DFT results

[HSE06 hybrid DFT] tetragonal MoPb31Se32 (space group #139): calculated energy gap = 0.00 eV
[HSE06 hybrid DFT] triclinic SnIn5Sb3Te (space group #1) (remark: without spin-orbit coupling): calculated energy gap = 0.23 eV
[G0W0 with spin-orbit coupling] monoclinic CdCs3Te3 (space group #12): calculated energy gap = 2.34 eV
[HSE06 hybrid DFT] orthorhombic arsenic pentoxide (As2O5) (space group #19): calculated energy gap = 3.77 eV
[r²SCAN+rVV10] rhombohedral La3BaTe4 (space group #166): calculated energy gap = 0.00 eV
[HSE06 hybrid DFT] trigonal K3TlTe2O6 (space group #147): calculated energy gap = 3.78 eV
[HSE06 hybrid DFT] nickel orthoborate kotoite: calculated energy gap = 4.91 eV
[r2SCAN meta-GGA] rhombohedral Cu2MgBa2 (space group #166): calculated energy gap = 0.00 eV
[HSE06 hybrid DFT] tetragonal ordered Cd0.2Zn0.8Se (space group #82): calculated energy gap = 2.18 eV; vs experiment: Cd0.2Zn0.8Se (alloy, zincblende, F-43m): band gap = 2.37 eV (film, 300 K, spectroscopic ellipsometry)
[r²SCAN+rVV10] K2TeS3 (space group P-3): calculated energy gap = 2.92 eV
[HSE06 hybrid DFT] monoclinic MgBF5 (space group #15): calculated energy gap = 9.95 eV
[DD-r²SCANH with spin-orbit coupling] monoclinic Ti2SrO5 (space group #5): calculated energy gap = 4.23 eV
[HSE06 hybrid DFT] rhombohedral zinc germanate (Zn2GeO4) (space group #148): calculated energy gap = 4.05 eV; vs experiment: band gap = 4.9 eV (300 K)
[HSE06 hybrid DFT] orthorhombic AlAc3S6 (space group #36): calculated energy gap = 3.35 eV
[r2SCAN meta-GGA] trigonal GaLa7Rb24Sb16O48 (space group #164): calculated energy gap = 3.11 eV
[an optimally tuned hybrid with spin-orbit coupling] monoclinic ordered CuInSe0.5S1.5 (space group #5): calculated energy gap = 1.15 eV; vs experiment: CuInSe0.5S1.5 (alloy, I-42d): band gap = 1.3 eV (film, spray pyrolysis)
[HSE06+D3] AgC4N3 (space group Ima2): calculated energy gap = 4.84 eV
[HSE06 hybrid DFT] olivine-type MnCaGeO4: calculated energy gap = 3.46 eV
[HSE06 hybrid DFT] orthorhombic RbNb3O12Te2 (space group #57): calculated energy gap = 3.86 eV
[HSEsol] orthorhombic Cs5AsS4Cl2 (space group #38): calculated energy gap = 3.40 eV
[r2SCAN meta-GGA] tetragonal TmAsO4 (space group #141) (remark: 4f levels left out): calculated energy gap = 4.71 eV
[HSE06 hybrid DFT] tetragonal ordered InSb0.5P0.5 (space group #115): calculated energy gap = 0.35 eV
[r²SCAN+rVV10] orthorhombic FeReZr (space group #38): calculated energy gap = 0.00 eV
[HSE06 hybrid DFT] monoclinic NiTaCs2S4 (space group #15): calculated energy gap = 2.58 eV